First-principles data

At the r2SCAN+rVV10 level, monoclinic ordered AgGaTe1.5Se0.5 (#5) shows a shear modulus of 17 GPa and a Young's modulus E of 46 GPa. At the r2SCAN meta-GGA level, the (0 1 0) facet of monoclinic Sc5Se2 (#15) shows a vacuum work function of 3.44 eV. At the r2SCAN meta-GGA level, the (2 1 1) facet of tetragonal Ni4YAs2 (#136) (without spin polarization) shows a surface energy of 1.40 J/m2. At the r2SCAN meta-GGA level, orthorhombic SnIn4O7 (#31) shows a net magnetization of 0.00 μB per atom. According to r2SCAN meta-GGA, orthorhombic Nb3SiC (#63) has a volume per atom of 14.4 Å3/atom. According to r2SCAN meta-GGA, HfMnAl (Amm2) has a shear modulus of 94 GPa and a Young's modulus E of 218 GPa. At the r2SCAN meta-GGA level, Fe3Co4Ge (P4/mmm) shows a volume per atom of 11.6 Å3/atom. According to r2SCAN meta-GGA, alpha-HIO3 has a shear modulus of 16 GPa and a Young's modulus E of 39 GPa. According to r2SCAN+rVV10, K2Cu(C2O4)2·4H2O (P21/c) has a volumetric mass density of 2.30 g/cm3, an energy relative to the most stable decomposition products of 51 meV/atom and a cohesive energy of the solid of 4.60 eV per atom. According to HSE06 hybrid DFT, orthorhombic TiCaO3 has a net magnetization of 0.00 μB per atom. At the r2SCAN+U+rVV10 level, alpha-V2Cu3O8 (#2) shows a net magnetization of 0.00 μB per atom. When GdBO3 (C2/c) is measured, the saturation moment per atom is 1.32 μB (powder, 2 K, magnetisation saturated in 9 T). According to r2SCAN meta-GGA, vaterite-type GdBO3 (#15) (remark: the magnetic order is undecided) has a net magnetization of 0.00 μB per atom. At the r2SCAN meta-GGA level, Fe3ZnB2 (C2/m) shows a compression modulus of 186 GPa. At the r2SCAN+rVV10 level, monoclinic Fe5CaAs3 (#11) shows a heat of formation of -0.33 eV per atom. According to diffusion Monte Carlo on cohesion (with LDA's fixed nodes), monoclinic Ca4PI5 (#12) has a diffusion Monte Carlo cohesive energy of 3.53 eV per atom. At the r2SCAN meta-GGA level, tetragonal Co2YSi2 (#139) shows a volume per atom of 14.4 Å3/atom.